C₄Zr₅ [R3̄m], (0001) facet by DFT-r2SCAN (remark: on (0001), next to Zr) -> r2SCAN activation energy for dissociation of adsorbed H₂ 0.08 eV, r2SCAN final-state (FS) energy of H₂ split into neighbouring adsorbates -2.56 eV, H₂ dissociation TS energy (r2SCAN) -0.09 eV
K₃NaO [Pm3̄m], (2 1 0) facet by DFT-r2SCAN -> E_vac − E_F 2.1 eV
Hf₁₂Mo₄N₁₅ [P4/mmm] by DFT-r2SCAN (remark: the magnetic order is undecided) -> maximum local moment m_max 0.19 μB, magnetization 0.00 T, Fermi-level spin polarization magnitude 0.00 %, min(E_non-FM) − E_FM -1 meV per magnetic atom
In₂O₄Pb [Pnma] by DFT-HSE06 -> theoretical band-gap energy 3.2 eV
InTe [C2/m] by DFT-r2SCAN -> formation energy -0.5 eV atom⁻¹ [experiment: InTe (I4/mcm): formation enthalpy = -71.2 kJ/mol (298.15 K, direct synthesis in a calorimetric bomb)]
N₂Si₂Th [P3̄m1], neutral N vacancy (VN), N-rich by r2SCAN+D4 -> formation enthalpy 2.8 eV
CaDyRbSe₃ [P2₁/m] by DFT-r2SCAN -> density 4.95 g/cc
B₄TaW₃ [Pmm2] by DFT-r2SCAN -> average volume per atom 11 Å³ per atom